Calculated properties

According to LDA, α-Si3N4 (space group P31c) (+4.5% biaxial strain in the (11-20) plane, other dimensions held) has a calculated direct gap E_g,dir of 4.224 eV. Experimentally, unstrained Si3N4 (P31c) has an optical gap of 5.6 eV (powder, diffuse reflectance edge).

At the HSE level, rhombohedral CdGa₄P₄Se (space group R3m) shows a calculated direct gap E_g,dir of 2.171 eV.

According to DD-r2SCANH, monoclinic ordered NaAlS₀.₅Te₀.₅Se (space group C2) (at the lattice parameters of Ag₂Al₂STeSe₂) has a calculated direct gap E_g,dir of 4.728 eV.

At the revPBE0 level, tetragonal ordered CdS₀.₆Te₀.₄ (space group I4̄m2) (-2.25% strain applied along the [001] axis) shows a calculated direct gap E_g,dir of 2.157 eV.

At the DD-r2SCANH level, monoclinic GeSiN₂O (space group Cm) shows a calculated direct gap E_g,dir of 6.975 eV.

According to GGA-PBEsol, monoclinic ordered Mg₀.₆Zn₀.₄O (space group C2/m) has a calculated direct gap E_g,dir of 2.849 eV.

According to optB88-vdW, Ta3Mn3Ir3Al2Tl (space group Imm2) (-2.25% biaxial strain in the (001) plane, other dimensions held) (remark: doubtful: the gap is so narrow that the bands may be crossed or inverted) has a calculated direct gap E_g,dir of 0.200 eV.

At the GGA-PBEsol level, tetragonal NaAlI₄ (space group I4̄) shows a calculated direct gap E_g,dir of 3.743 eV.

According to r²SCAN, triclinic ordered CuIn₀.₅Ga₀.₅Se₁.₅S₀.₅ (space group P1) has a calculated direct gap E_g,dir of 0.437 eV.

According to GGA-PBEsol, rhombohedral SrClBr (space group R3̄m) has a calculated direct gap E_g,dir of 4.793 eV.

At the GGA-PBEsol level, tetragonal ordered In₀.₄Ga₀.₄Al₀.₂As (space group I4̄m2) shows a calculated direct gap E_g,dir of 0.243 eV.

According to r2SCAN-L, tetragonal TiSi₃O₈ (space group P4̄) (at the lattice parameters of GeSi₃O₈) has a calculated direct gap E_g,dir of 4.751 eV.